Na3Cr2Ti3O10 [P2/m]
functional: r²SCAN+U
atomic volume: 11.2 A^3/atom

K4Fe3Cl12 [I4/m]
functional: r²SCAN+U+rVV10
maximum magnetic moment on an individual atom: 3.97 μ_B
saturation magnetization: 0.00 T
energy advantage of parallel spin alignment over the best alternative arrangement: -118.9 meV per magnetic atom

KTaS3 [P63mc]
functional: hybrid DFT (HSE06)
computed energy band gap: 0.79 eV

manganic oxide [R-3]
functional: r²SCAN+U
maximum magnetic moment on an individual atom: 3.46 μ_B
saturation magnetization: 1.76 T
magnitude of the spin polarization at the Fermi level: 100 %
energy advantage of parallel spin alignment over the best alternative arrangement: 20 meV per magnetic atom
experiment: Mn2O3 (Pbca): ordered moment = 3.5 μB (for Mn, 2 K, neutron powder diffraction)

Na8O(O2)(OH)4 [C2/m]
functional: r²SCAN+rVV10
ΔH_f: -1.37 eV per atom

LiEuBi [Pnma]
functional: DFT (r2SCAN)
ΔH_f: -0.97 eV per atom

AgInP2Se6 [P-31c]
functional: DFT (r2SCAN)
atomic volume: 25.8 A^3/atom
experiment: volume = 24.26 Å³/atom (diffraction)

SiPH6I [R3m]
functional: r²SCAN+D4
atomic volume: 18.4 A^3/atom

ScTe2 [Pa-3]
functional: DFT-PBE
atomic volume: 30.1 A^3/atom

Ac2MgSb4 [P-4m2]
functional: DFT (r2SCAN)
ΔH_f: -0.97 eV per atom

Ba2Ni2O5 [C2]
functional: DFT (r2SCAN)
maximum magnetic moment on an individual atom: 1.04 μ_B
saturation magnetization: 0.00 T
energy advantage of parallel spin alignment over the best alternative arrangement: -12 meV per magnetic atom

EuAu2F8 [I422]
functional: DFT (r2SCAN)
energy required to liberate one F2 molecule: 3.14 eV per molecule
weight fraction released as F2 in the first step: 13.6 %

KNaAl2S4 [P21]
functional: an optimally tuned hybrid (PBE-based)
computed energy difference ΔE_g between the smallest direct and fundamental band gaps using the optimally tuned (OT) hybrid: 0.00 eV
SR exact-exchange weight from optimal tuning: 38.2 %
spatial spread of the Wannier orbital on which the hybrid functional is tuned: 1.98 Å²

La2NiVO6 [P21/c]
functional: DFT (r2SCAN)
density: 6.77 g cm⁻³
signed distance to the hull of all other phases (positive above): 23 meV atom⁻¹
cohesion energy: 6.41 eV per atom

Hg3Au2S4 [Pban]
functional: DFT (r2SCAN)
density: 7.88 g cm⁻³
cohesion energy: 2.39 eV per atom

RbCuO [I4/mmm]
functional: DFT-PBE
atomic volume: 22.9 A^3/atom
experiment: volume = 22.04 Å³/atom (diffraction)